Calculated properties

Experimentally, unstrained AlAs (F-43m) has a band gap of 2.16 eV. At the HSE06@PBE level, zinc-blende AlAs (F-43m) (+3% shear strain between [001] and [110]) shows a theoretical VBM–CBM gap of 2.00 eV.

According to r2SCAN+rVV10, CaLa2TiO6 (P21/c) (remark: doubtful: it includes the strain energy of another functional's geometry) has a formation energy from the elements of -3.69 eV/atom.

At the DFT (r2SCAN) level, Cd$_{4}$HfSnO$_{8}$ (No. 10) (2.5 GPa) shows a mean atomic volume of 12.7 Å^3/atom.

At the WC level, TaNb$_{2}$N$_{3}$ (No. 12) (remark: doubtful: it includes the strain energy of another functional's geometry) shows a formation energy from the elements of -1.30 eV/atom.

According to MACE-MPA-0 (machine-learned potential), PtNi$_{3}$In$_{4}$ (No. 146) (remark: without LO-TO splitting) has a highest phonon wavenumber at q = 0 (without LO–TO splitting) of 184 cm^-1.

At the DFT (PBEsol) level, TiCo$_{2}$Be (No. 225) ((110) biaxial strain, ε = +1.5%) shows a ρ of 6.793 g/cm^3, an average nearest-neighbor distance ⟨d$_{NN}$⟩ of 2.380 Å, a shortest Co–X distance (X in the first shell) of 2.378 Å, a maximum first-shell bond length around cobalt of 2.428 Å and an out-of-plane strain ε$_{⊥}$ for the (110) orientation of -1.128 %.

Measurements on unstrained MgO (rocksalt, Fm-3m) find a highest zone-centre phonon of 396 cm⁻¹ (single crystal, 300 K, infrared spectroscopic ellipsometry). At the DFT (PBE) level, periclase (magnesia) ((001) biaxial strain, ε = -0.8%) (remark: without LO-TO splitting) shows a highest phonon wavenumber at q = 0 (without LO–TO splitting) of 397 cm^-1.

In experiments on AsF5 (P63/mmc), the volume is 15.42 Å³/atom (diffraction). According to CHGNet 0.3.0+D3(BJ) (machine-learned potential), AsF$_{5}$ (arsenic pentafluoride) (No. 87) has a mean atomic volume of 14.0 Å^3/atom.

Experimentally, InS (orthorhombic, Pnnm) at ambient pressure has a band gap of 1.9 eV. At the PBE0 level, InS (P-6m2) (at 1.5 GPa) shows a theoretical VBM–CBM gap of 2.25 eV.

At the optB86b-vdW level, Ni$_{3}$Sn$_{2}$Bi$_{2}$ (No. 8) (-1% [100] uniaxial strain) shows a theoretical VBM–CBM gap of 0.00 eV.

At the rev-vdW-DF2 level, Mn$_{2}$AsCl (No. 99) (+3% [110]/[001] shear strain) shows an average nearest-neighbor distance ⟨d$_{NN}$⟩ of 2.422 Å, a shortest As–X distance (X in the first shell) of 2.451 Å and a maximum first-shell bond length around arsenic of 2.455 Å.

At the r2SCAN+D3(BJ) level, Pt$_{2}$S$_{2}$SeTe (No. 12) (+1% [010] uniaxial strain) shows a mean atomic volume of 21.6 Å^3/atom.

At the LAK level, AuCuSn$_{2}$ (No. 51) shows a mean density of states in a window of roughly ±0.2 eV centred on E$_{F}$ of 0.322 states/eV per atom.

According to DFT (PBEsol), SnGeSe2 (R-3m) (+1.2% uniaxial strain along [11-20]) has a c-axis lattice parameter of 19.92 Å, a ρ of 6.050 g/cm^3, an average nearest-neighbor distance ⟨d$_{NN}$⟩ of 2.843 Å, a shortest Se–X distance (X in the first shell) of 2.808 Å, a maximum first-shell bond length around selenium of 2.957 Å and a mean strain normal to the load axis of -0.348 %.

At the DFT (PBEsol) level, Au$_{2}$BiScO$_{4}$ (No. 164) shows a mean atomic volume of 15.6 Å^3/atom.

According to SevenNet-l3i5 (machine-learned potential), RuNi2Cd (Fm-3m) has a lowest optical phonon frequency at Γ (imaginary shown as negative) of 105.0 cm^-1.